silicon carbide (Imm2, No. 44); GFN1-xTB (tight binding); volume: 12.1 Å3/atom [experimental value: SiC (R3m): volume = 10.36 Å³/atom (diffraction)]
NaLiNb2O6 (sodium lithium niobium oxide) (R3, No. 146); GGA-PBEsol; volume: 11.3 Å3/atom
Ga3AlN4 (P-4m2); GGA-PBEsol; volume: 11.1 Å3/atom
In3Al2As4P (R3m, No. 160); PBE+D3; volume: 26.0 Å3/atom
TiNiGe (titanium nickel germanide) (Pnma, No. 62), at 3 GPa; PET-OMat-S+D3(BJ) (machine-learned potential); volume: 13.2 Å3/atom
Cd4ZnTe5 (Imm2), -1% biaxial strain in the (001) plane; vdW-DF-C09; volume: 33.1 Å3/atom
GeTiO3 (R-3, No. 148); WC (remark: doubtful: it relaxed to a cell whose proportions differ from the given one's by over 8%); volume: 13.8 Å3/atom
ScGa2In3N6 (scandium gallium indium nitride) (Cm, No. 8); PET-MAD-S 1.6 (machine-learned potential); volume: 13.9 Å3/atom
hexagonal close-packed magnesium, -1% biaxial strain in the (0001) plane; GGA-PBEsol; volume: 22.1 Å3/atom [experimental value: unstrained Mg (P63/mmc): volume = 23.79 Å³/atom (diffraction)]
GdY3Ni4Sb4 (gadolinium yttrium nickel antimonide) (P-43m, No. 215); GGA-PBEsol; volume: 20.7 Å3/atom
zirconium germanate (Cmmm, No. 65); MACE-MPA-0 (machine-learned potential); volume: 11.5 Å3/atom [experimental value: ZrGeO4 (I41/a): volume = 10.41 Å³/atom (diffraction)]
AgCrF3 (silver chromium fluoride) (I4/mcm, No. 140), spins alternating (101) planes; DFT-LDA; volume: 12.3 Å3/atom
GeScInTe4 (R3m, No. 160); DFT-LDA; volume: 28.2 Å3/atom
HoNiAs (P63/mmc); GGA-PBE; volume: 18.0 Å3/atom
AlBN2 (P3m1, No. 156), at 1.5 GPa; PBE+D3(BJ); volume: 10.6 Å3/atom
Ga7Sb2As5 (R3m); GGA-PBE; volume: 25.6 Å3/atom